hexagonal ordered CaHgSi0.5Ge0.5 in P-6m2, No. 187 was studied in HSE06 hybrid DFT, where its calculated band gap E_g equals 0.00 eV. Y6Co4NiPd in I4/mmm (-2.4% uniaxial strain along [100]) was studied in HSE06 hybrid DFT, where its calculated band gap E_g equals 0.00 eV. Within HSE06 hybrid DFT, FeRu3Al4 in P4/mmm (on the lattice of FeNi3Al4) is found to have a calculated band gap E_g of 0.00 eV. Within HSE06 hybrid DFT, tetragonal Ni2CuMo in I4/mmm, No. 139 (cell parameters taken from MoPtNi2) is found to have a calculated band gap E_g of 0.00 eV. Within HLE17, tetragonal BSi2P in I-42d, No. 122 (P = 12 GPa) is found to have a calculated band gap E_g of 1.07 eV. orthorhombic CoFeMn2Ba2P4 in C222, No. 21 was studied in rev-vdW-DF2, where its calculated band gap E_g equals 0.00 eV. Within DFT-LDA, tetragonal ordered Hf0.5Zr0.5NbGe in I4mm, No. 107 is found to have a calculated band gap E_g of 0.00 eV. trigonal Al2Co7 in P-3m1, No. 164 was studied in HSE06 hybrid DFT, where its calculated band gap E_g equals 0.00 eV. tetragonal ordered CaS0.75Se0.25 in P4/mmm, No. 123 (P = 0.5 GPa) was studied in WC, where its calculated band gap E_g equals 2.04 eV. trigonal ordered Si0.5Ge0.5 in P3m1, No. 156 (biaxially strained by +4.5% in the (0001) plane) was studied in DFT-LDA, where its calculated band gap E_g equals 0.00 eV. In experiments on Si0.5Ge0.5 (alloy, amorphous), the optical gap is 1.45 eV (film, hydrogenated a-Si,Ge:H, about 50 at.% Ge, glow discharge, Tauc plot). Within DSH, Cs3RbCu2As2 in Pm is found to have a calculated band gap E_g of 2.07 eV. Within HSE06 hybrid DFT, monoclinic ordered Sc0.5In0.25Ga0.25N in P2/m, No. 10 is found to have a calculated band gap E_g of 2.79 eV. rutile germanium dioxide was studied in HSE06 hybrid DFT, where its calculated band gap E_g equals 3.82 eV. Experimentally, it has a band gap of 4.68 eV (rutile, 10 K, optical absorption). Within WC, orthorhombic In3Nb2HfTi6 in Cmmm, No. 65 (biaxially strained by +2.4% in the (001) plane) is found to have a calculated band gap E_g of 0.00 eV. Within r2SCAN meta-GGA, tetragonal CuRuZr4 in P4/mmm, No. 123 is found to have a calculated band gap E_g of 0.00 eV. cubic silver tetracyanoborate in P-43m, No. 215 was studied in HSE06 hybrid DFT, where its calculated band gap E_g equals 5.98 eV.